Sc2Mg2Ni3 in R-3m, No. 166 / r2SCAN / calculated band-gap energy 0.00 eV
Sr2CaLaSe4 in P2/m, No. 10 / r2SCAN+rVV10 / calculated band-gap energy 0.00 eV
KCuMnS2 in Cmme, No. 67 / r2SCAN / calculated band-gap energy 1.91 eV
beta-cadmium(II) hydroxide / HSE06 / calculated band-gap energy 3.43 eV; vs observed: Cd(OH)2 (P-3m1): band gap 4.45 eV (nanostructure, 40 nm, optical absorption)
Y2Ru5SnSi2 in P4/mbm, No. 127 / HSE06 / calculated band-gap energy 0.00 eV
Sr4CuRu3O12 in Im-3m, No. 229 / HSE06 / calculated band-gap energy 0.00 eV
Fr2NaCeF6 in Fm-3m, No. 225 / HSE06 / calculated band-gap energy 4.11 eV
RbSCN (rubidium thiocyanate) in Pnma, No. 62 / HSE06 / calculated band-gap energy 5.19 eV
Pt3Si in P4/mbm / r2SCAN / calculated band-gap energy 0.00 eV
Cs2TlZn3F12 in R-3m, No. 166 / r2SCAN / calculated band-gap energy 0.00 eV
LiMgRhF6 in P4_2nm, No. 102 / HSE06 / calculated band-gap energy 4.53 eV
Cs2NaAmF6 in Fm-3m, No. 225 / HSE06 / calculated band-gap energy 3.64 eV
RbTlGeS3 in C2/m, No. 12 / r2SCAN+rVV10 / calculated band-gap energy 2.05 eV
Sr2P7Br in P2_1/m, No. 11 / HSE06 / calculated band-gap energy 2.16 eV
Sr2HfS4 in Pbam, No. 55 / GW (G0W0@r2SCAN) / calculated band-gap energy 2.98 eV
Ca3TeS2 in Immm / HSE06 / calculated band-gap energy 2.43 eV
C18H12MnNO7 in P-1 / r2SCAN+rVV10 / calculated band-gap energy 2.88 eV
CuInZrTeSe2 in Cmcm, No. 63 / HSE06 / calculated band-gap energy 0.31 eV
C7H11ClCuN2O in P-1, No. 2 / HSE06 / calculated band-gap energy 3.85 eV
SrCoWO6 in C2 / r2SCAN+U / calculated band-gap energy 1.92 eV
AcH2F in P63/mmc / HSE06 / calculated band-gap energy 3.31 eV
C10H16Cl4CuN2 in P1, No. 1 / HSE06 / calculated band-gap energy 2.90 eV
LiGaThCl6 in P-31c, No. 163 / HSE06 / calculated band-gap energy 4.47 eV
ThP4O12 in P-1 / HSE06 / calculated band-gap energy 7.69 eV